Computed values

| compound | space group | case | method | remark | result | expt. |
|---|---|---|---|---|---|---|
| AlNi3 | Fm-3m | - | DFT (LDA) | - | DOS within ~0.2 eV of EF 0.668 states/eV per atom; average vF 3.257 10⁵ m/s | - |
| Nb2P3Ta | P-3m1 | - | DFT-r2SCAN | - | DOS within ~0.2 eV of EF 0.694 states/eV per atom | - |
| GeBiSbS4 | I-4m2 | - | DFT-PBE | - | average volume per atom 24.4 Å³ per atom | - |
| Se4TiZr | I-4m2 | ε_[100] = -1.5%, uniaxial | PET-MAD-S 1.6 (machine-learned potential) | - | average volume per atom 24.1 Å³ per atom | unstrained Se4TiZr (P2/m): volume = 23.13 Å³/atom (diffraction) |
| CuCr2S4 | P2/m | - | SevenNet-0 (machine-learned potential) | - | heat of formation -0.55 eV atom⁻¹ | - |
| 4H-Ag | P63/mmc | - | rev-vdW-DF2 | - | DOS within ~0.2 eV of EF 0.270 states/eV per atom; average vF 13.74 10⁵ m/s | - |
| CdPt2Sr2 | Immm | - | DFT-PBE | - | DOS within ~0.2 eV of EF 0.440 states/eV per atom | - |
| AlGa2P3 | P3m1 | - | DFT-PBEsol | - | average volume per atom 20.2 Å³ per atom | - |
| MgTe | Fm-3m | - | DFT-PBE | - | low-frequency dielectric constant 26.0 | MgTe (β, wurtzite, P63mc): static permittivity = 6.1 |
| Al2InN4Sc | P3m1 | -3% biaxial strain parallel to (10-10) | DFT-PBE | - | mean high-frequency relative permittivity 5.832; long-wavelength index of refraction (isotropic average) 2.415 | - |
| CdHg2ZnTe4 | Pmm2 | -2.4% uniaxial strain along [001] | DFT-r2SCAN | - | a-axis length 4.602 Å; lattice constant b 9.228 Å; lattice constant c 6.293 Å; ρ_calc 6.769 g cm⁻³; avg. NN distance rNN 2.741 Å; minimum first-shell distance around Hg 2.827 Å | - |
| C6FeGd3Mn | P63/m | - | PBE+U | - | average volume per atom 13.1 Å³ per atom | - |
| rutile HfO2 | P42/mnm | - | DFT-PBEsol | doubtful | elastic modulus C33 491.6 GPa | - |
| GaN6Y5 | P-6m2 | - | DFT-r2SCAN | - | calculated Eg 1.37 eV | - |
| NbO4Ru | Cmmm | +2.4% biaxial strain parallel to (100) | revPBE | - | DOS within ~0.2 eV of EF 0.618 states/eV per atom; spin polarization ratio near the Fermi energy -7.83 %; highest spin magnetic moment among all atomic sites 0.115 μB | - |
| O8Si3Zr | Cmmm | - | DFT-PBEsol | - | compression modulus 259 GPa | - |
| Al2AsB3N4 | Cm | - | DFT-PBEsol | - | a-axis length 9.182 Å; lattice constant b 2.898 Å; lattice constant c 7.397 Å; ρ_calc 4.015 g cm⁻³; avg. NN distance rNN 1.668 Å; lattice angle β of the conventional cell 114.0 deg | - |
| Al3GaO6 | R3 | - | PW91 | - | calculated direct band gap 4.652 eV | Al3GaO6 (alloy, R-3c): band gap = 7.88 eV (film, XPS energy-loss onset) |
| Ga5P4As | Cm | - | DFT-r2SCAN | - | heat of formation -0.50 eV atom⁻¹ | - |
| Ga2PAs | P3m1 | at 4.5 GPa | DFT-PBEsol | - | calculated direct band gap 0.972 eV | GaP0.5As0.5 (alloy, F-43m): smallest direct gap = 2.04 eV (polycrystal, 1e+17 carriers per cm³, 300 K, electroreflectance) |
| CoNi3Si8 | Pm-3m | -1.5% biaxial strain parallel to (001) | MACE-MPA-0 (machine-learned potential) | - | E_strained − E_unstrained 3.700 meV per atom; average in-plane stress (tensile positive) -3.010 GPa | - |
| BiVBr6 | - | sheet, +1% uniaxial strain along a shortest lattice vector | DFT-HSE06 | - | highest spin magnetic moment among all atomic sites 1.925 μB | - |
| IIn | - | freestanding sheet, biaxial in-plane strain ε = -0.8% | DFT-PBEsol | - | E_vac − E_CBM 2.77 eV | - |
| Al2Ga | I4/mmm | 4 GPa | DFT-PBE | - | lowest zone-centre optic mode frequency (negative when imaginary) 98.81 cm^-1 | - |
| AsGaInN | R3m | - | DFT (LDA) | - | DOS within ~0.2 eV of EF 0.295 states/eV per atom | - |
| TiW | Cmmm | - | PET-MAD-S 1.6 (machine-learned potential) | without LO-TO splitting | top zone-centre optical mode 226 cm^-1 | - |
| Ge2Sn2S3Se | Cm | - | SevenNet-l3i5 (machine-learned potential) | - | lowest zone-centre optic mode frequency (negative when imaginary) 51.04 cm^-1 | - |
| CuInTb | P-62m | -1.5% biaxial strain parallel to (0001) | DFT-PBEsol | - | DOS within ~0.2 eV of EF 2.869 states/eV per atom; spin polarization ratio near the Fermi energy -80.22 %; highest spin magnetic moment among all atomic sites 5.906 μB; average in-plane stress (tensile positive) -1.291 GPa | - |
| SrCaO2 | R-3m | +1.2% uniaxial strain along [0001] | DFT (LDA) | - | calculated Eg 3.21 eV | - |
| Hf3SnO8 | Immm | - | DFT-r2SCAN | - | heat of formation -3.27 eV atom⁻¹ | - |
| CaSn2Sb2 | P-3m1 | - | DFT-PBE | - | DOS within ~0.2 eV of EF 0.538 states/eV per atom | - |
| C4HfNb2Ti | R3m | - | DFT (LDA) | doubtful: it includes the strain energy of another functional's geometry | heat of formation -0.84 eV atom⁻¹ | - |